Computed values

crystal; symmetry; system; theory; remark; result; expt.
Rb2Li4Te3; I4/mmm, no. 139; -; r²SCAN; -; r2SCAN high-frequency relative permittivity 4.24; -
K9(CN2)4(N3); P-1, no. 2; start: HSE06; derived from G0W0@HSE06; -; G₀W₀ quasiparticle gap opening relative to HSE06 1.79 eV; -
CrVO4-type vanadium(III) orthophosphate; -; -; r2SCAN+U+rVV10; -; ΔEf -2.6 eV/atom; -
FeS2O6F2; P-1, no. 2; -; r2SCAN+U; the magnetic order is undecided; "largest site-resolved magnetic moment 3.51 μB; magnetic polarization J 0.00 T; energy gain of the FM state over the most stable alternative spin configuration 0.0 meV per magnetic atom"; -
YMgCuP2; P3m1, no. 156; -; HSE06; -; calculated electronic band gap 0.8 eV; -
RbAl(SeO4)2; P-1, no. 2; -; r²SCAN; -; atomic volume 16 Å³ per atom; -
europium(II) oxide; Fm-3m, no. 225; -; r²SCAN; -; calculated electronic band gap 0.0 eV; band gap 1.1 eV (rocksalt)
PrOs2Si2; I4/mmm; -; PBE; -; bulk modulus B0 146 GPa; -
low-pressure magnesium boronitride; -; -; r²SCAN; -; "bulk modulus 108 GPa; rigidity modulus 41 GPa; Young's modulus (Y) 110 GPa"; -
BiW3O9; Cmcm, no. 63; -; r²SCAN; -; "calculated density 8.26 g/cm^3; decomposition energy (negative if stable) 50 meV per atom; cohesive energy 6.07 eV/atom; total density of states (TDOS) at EF 0.32 per eV per atom"; -
Ir4ZnB3; Amm2, no. 38; -; PBE; -; atomic volume 12 Å³ per atom; Ir4ZnB3 (Pmmm): volume 11.44 Å³/atom (diffraction)
Rb2LiAlF6; R-3m, no. 166; -; r²SCAN; -; calculated electronic band gap 8.5 eV; -
ordered Mg0.5Cd0.5Pd; P4/mmm, no. 123; spin polarisation off; r²SCAN; -; ΔEf -0.6 eV/atom; -
Bi2AuO2I3; Cmme, no. 67; -; r2SCAN+rVV10; -; "calculated density 8.17 g/cm^3; decomposition energy (negative if stable) 10 meV per atom; cohesive energy 3.19 eV/atom"; -
K2AuI4; P4/mmm; -; r2SCAN+rVV10; -; "largest site-resolved magnetic moment 0.20 μB; magnetic polarization J 0.00 T; energy gain of the FM state over the most stable alternative spin configuration -20.9 meV per magnetic atom"; -
TlAl3Te5; Cm, no. 8; -; r2SCAN+rVV10; -; atomic volume 34 Å³ per atom; -
Rb4Tl4ZnTe5; I-4, no. 82; -; r2SCAN+rVV10; -; magnetic moment per atom 0.0 Bohr magnetons per atom; -
WNiSi; Cmcm; -; r²SCAN; -; ΔEf -0.4 eV/atom; -
Mn7WO12; Im-3, no. 204; -; r²SCAN; -; ΔEf -1.7 eV/atom; -
Cs2ZnSiO4; Cm, no. 8; -; r²SCAN; -; calculated electronic band gap 4.8 eV; -
PbPdF6; R-3, no. 148; -; r²SCAN; -; magnetic moment per atom 0.0 Bohr magnetons per atom; -
BaNiCuP4; I-4m2, no. 119; -; r²SCAN; -; calculated electronic band gap 0.0 eV; -
TiGa2; Cmmm, no. 65; -; r²SCAN; -; atomic volume 15 Å³ per atom; -
Sr2ScOsO6; C2/m, no. 12; -; HSE06; -; calculated electronic band gap 1.8 eV; -
TiFe4Si3; Im-3m, no. 229; ion: He, by: interstitial; the learned potential PET-MAD (on structures that it relaxed and DFT didn't); -; "MLIP-predicted Em(He_i) 0.72 eV; 3D migration barrier of interstitial He (machine-learning potential) 0.72 eV"; -
LuUO4; P4/mbm, no. 127; -; r²SCAN; -; calculated smallest valence-to-conduction band separation at the same k-point 1.03 eV; -
BiGaO3; P4mm, no. 99; -; HSE06; -; calculated smallest valence-to-conduction band separation at the same k-point 3.79 eV; -
MgAlCrO4; Imma; -; r2SCAN+U; -; "largest site-resolved magnetic moment 2.44 μB; magnetic polarization J 0.00 T; energy gain of the FM state over the most stable alternative spin configuration -16 meV per magnetic atom"; -
LaPdAl; P-62m, no. 189; -; r²SCAN; -; ΔEf -0.8 eV/atom; -
Zr4Ni5Sn4; P-43m, no. 215; -; PBE; -; ΔEf -0.6 eV/atom; -
Be8SiAs4; I-4m2; -; r²SCAN; -; magnetic moment per atom 0.0 Bohr magnetons per atom; -
Mg3Br4Cl2; C2/c, no. 15; -; r2SCAN+rVV10; -; atomic volume 25 Å³ per atom; -